First-principles data

When TiSiC2 in Cm (at 3 GPa) is calculated with MACE-MPA-0 (machine-learned potential), the V/N is 11.5 Å^3/atom. When C15 HfZn2 is calculated with DFT-PBE, the V/N is 16.5 Å^3/atom. Experiment gives it a volume of 16.34 Å³/atom (diffraction).